First-principles data

Task: estimate the GGA-PBEsol result for Ag2MgHgAs2S6 [P1] (+1.5% uniaxial strain along [100], other dimensions held).
Answer: E_strain 1.053 meV/atom and axial stress under uniaxial loading (tensile positive) 1.156 GPa

Q: What does PET-OMat-S (machine-learned potential) give for AlBNAs [R3m, no. 160] (-2.25% biaxial strain parallel to (10-10)) (remark: without LO-TO splitting)?
A: The highest optical phonon frequency at Γ is 861 cm^-1.

Task: estimate the BLYP result for Co3Ni3Cd2N2 [P-4m2, no. 115].
Answer: density of states N(E) averaged over approximately EF ± 0.2 eV 0.848 states/eV per atom, spin polarization near EF -53.02 % and largest atomic spin magnetic moment 1.080 Bohr magnetons

Task: estimate the EAM (force field) result for CoFeNi [P3m1, no. 156].
Answer: incompressibility 156 GPa
Measurements on CoFeNi (alloy, Fm-3m) find a bulk modulus of 177 GPa (from single-crystal sound velocities).